GFN1-xTB (tight binding) predicts that zinc-blende AlAs in F-43m (-1.5% biaxial strain in the (001) plane) has a cell volume per atom of 21 Å³ per atom. In experiments on unstrained AlAs (F-43m), the volume is 22.67 Å³/atom (diffraction). SCAN+rVV10 gives LiTaNb₂O₈ in Cm a cell volume per atom of 13 Å³ per atom. DFT-r2SCAN predicts that CaMg₃ in Fm-3m has a cell volume per atom of 26 Å³ per atom. MACE-MPA-0 (machine-learned potential) gives PdCuPO in P4/nmm a cell volume per atom of 16 Å³ per atom.